Computed values

Q: What does r2SCAN give for Cu3SCl2 in Imm2?
A: The shear modulus is 15 GPa and the Young's modulus is 42 GPa.

Q: What does r²SCAN+rVV10 give for ordered In0.875Al0.125P in F-43m?
A: The shear modulus is 35 GPa and the Young's modulus is 92 GPa.

Q: What does r2SCAN give for Co3Si in Fm-3m?
A: The shear modulus is 103 GPa and the Young's modulus is 267 GPa.

Q: What does r2SCAN give for Ti3Hf6Sc3AsTe23 in P3?
A: The shear modulus is 15 GPa and the Young's modulus is 36 GPa.

Q: What does r2SCAN give for GdTiNbO6 in P21/c?
A: The shear modulus is 65 GPa and the Young's modulus is 167 GPa.

Task: estimate the r²SCAN+U+rVV10 result for CuBaO2 in Cmcm.
Answer: shear modulus 37 GPa and Young's modulus 97 GPa

Task: estimate the r2SCAN result for Ti2CN in Fd-3m.
Answer: shear modulus 209 GPa and Young's modulus 504 GPa
In experiments on Ti2CN (alloy, Fm-3m), the Young's modulus is 430 GPa (sound velocity).

Task: estimate the r²SCAN+U result for V7PtMg32O40 in P2/m.
Answer: shear modulus 123 GPa and Young's modulus 296 GPa

Task: estimate the r2SCAN result for BaGeF6 in R-3m.
Answer: shear modulus 27 GPa and Young's modulus 71 GPa

Task: estimate the r2SCAN result for IrTiLa2O6 in P21/c.
Answer: shear modulus 49 GPa and Young's modulus 136 GPa

Task: estimate the r2SCAN result for Ga2Ta4C3 in P-3m1.
Answer: shear modulus 102 GPa and Young's modulus 262 GPa

Q: What does r2SCAN give for Ti5Si5Se4S in P4/n?
A: The shear modulus is 54 GPa and the Young's modulus is 129 GPa.

Task: estimate the r2SCAN result for Bi2PbSr2Si3O12 in P-1.
Answer: shear modulus 35 GPa and Young's modulus 87 GPa

Task: estimate the r²SCAN+rVV10 result for BaLa3Sb3 in R3c.
Answer: shear modulus 25 GPa and Young's modulus 65 GPa

Task: estimate the r2SCAN result for ZnNi4Ta in F-43m.
Answer: shear modulus 96 GPa and Young's modulus 252 GPa

Task: estimate the r2SCAN result for Nb2Fe3Al3 in R-3m.
Answer: shear modulus 94 GPa and Young's modulus 230 GPa